| compound | symmetry | case | method | remark | result | lab value |
|---|---|---|---|---|---|---|
| γ-silicon nitride | - | - | DFT-PBE | doubtful | harmonic average of the effective mass of holes over crystal directions 0.771 m_e | - |
| B2 cobalt aluminide | Pm-3m | - | SevenNet-0 (machine-learned potential) | - | B0 193 GPa | bulk modulus = 162 GPa |
| divanadium carbide (V2C) | P-3m1 | - | DFT-PBEsol | - | B0 236 GPa | - |
| ordered In0.5Ga0.5P | Pmn21 | - | DFT-PBEsol | - | harmonic average of the effective mass of holes over crystal directions 0.172 m_e | - |
| CdO2Sr | P4/mmm | - | DFT-PBEsol | doubtful: the gap is so narrow that the bands may be crossed or inverted | calculated lowest direct bandgap 0.330 eV | - |
| AgZr | P4/mmm | - | DFT-PBEsol | - | theoretical density 8.734 g/cc; mean NN distance 2.965 angstrom; length of lattice vector a 2.965 angstrom; c 4.307 angstrom; min. NN distance for Ag 2.965 angstrom | - |
| GeSiTiZr | Pmm2 | uniaxial [100] strain of +3%, laterally clamped | DFT-PBEsol | - | mean NN distance 2.723 angstrom; shortest Ge–neighbor distance in the first coordination shell 2.723 angstrom; longest center-to-vertex distance in the Ge coordination polyhedron 3.013 angstrom | - |
| ordered Mg0.5Zn0.5O | P3m1 | - | MACE-MPA-0 (machine-learned potential) | - | atomic volume 12.3 Å³ per atom | - |
| AsGaPb2Y2 | Amm2 | - | DFT-PBE | - | formation energy per atom -0.51 eV/atom | - |
| O8SbTaY2 | Cm | - | HSEsol | - | calculated lowest direct bandgap 5.160 eV | - |
| ordered Ga0.5Al0.5Sb | Ima2 | - | DFT-PBE | - | formation energy per atom -0.16 eV/atom | - |
| ordered Sc0.75In0.25N | C2/c | - | DFT-PBE | doubtful: it includes the strain energy of another functional's geometry | relative energy taking the C2/m atomic ordering with 42% unlike-species pairs as zero -0.476 meV/atom | - |